Simulation summary

crystal  symmetry  system  theory  result  measured
ZnLiNaS2  P3m1, #156  -  r²SCAN+rVV10  energy of formation -1.3 eV per atom  -
IrScGe  Pnma, #62  -  PBE  volume 17 Å³ per atom  -
ordered HgSe0.25S0.75  Pm, #6  -  r²SCAN+rVV10  net moment 0.0 μB per atom  -
PdNb2S5  C2/m  -  HSE06  calculated band gap 0.0 eV  band gap = 0 eV (a metal, no gap)
TaHfB4  Immm, #71  -  r2SCAN  energy of formation -0.9 eV per atom  -
Hf9S  P-6m2, #187  -  r²SCAN+rVV10  energy of formation -0.3 eV per atom  -
Cr6Al7Cu7Se20  C2, #5  -  r²SCAN+rVV10  volume 22 Å³ per atom  -
LaTl2CsF6  P-3m1, #164  -  HSE06  volume 22 Å³ per atom  -
HfCs2Cl6  P-3m1, #164  -  HSEsol  energy of formation -2.2 eV per atom  -
FeCuLaSrO5  P4mm, #99  -  r²SCAN+U  calculated band gap 0.4 eV  -
Ga2CuZr2Lu  Cmcm, #63  treated as non-magnetic  r2SCAN  shear modulus 45 GPa; Young's modulus 118 GPa  -
BePt2Ti2Si  Pmc2_1, #26  treated as non-magnetic  r²SCAN+rVV10  energy of formation -0.9 eV per atom  -
NiZrGe  P6_3mc, #186  -  r2SCAN  volume 16 Å³ per atom  -
PdInSn  R-3m  no spin  r2SCAN  energy of formation -0.4 eV per atom  -
TiZrSi  I4/mmm, #139  -  r2SCAN  largest atomic moment 0.69 μB; magnetisation 0.00 T; size of the spin polarisation at Fermi level 0.0 %; lead of parallel spins over the best other order -10 meV per magnetic atom  -
PaScSr2O6  P2_1/c, #14  treated as non-magnetic  r2SCAN  energy of formation -3.6 eV per atom  -
Cs2HgSn  P-4m2  -  r2SCAN  largest atomic moment 0.02 μB; magnetisation 0.01 T; size of the spin polarisation at Fermi level 36 %  -
InBaLiSb2  P2/m, #10  -  PBE  volume 33 Å³ per atom  -
CaO6Br  P2_1/m, #11  -  r2SCAN  volume 17 Å³ per atom  -
CoNiLi2O4  P-1, #2  -  r2SCAN  energy of formation -1.6 eV per atom  -
IrMn2  Cmcm, #63  -  r2SCAN  volume 14 Å³ per atom  -
CaMgGe  Pnma  -  PBE  bulk modulus 47 GPa  -
AlIr3Lu2  P6_3/mmc, #194  treated as non-magnetic  r2SCAN  density 15.42 g/cm³; cohesive energy 6.64 eV/atom; states at Fermi level 0.41 per eV per atom  -
AgGe4P3  Amm2, #38  -  r2SCAN  volume 22 Å³ per atom  -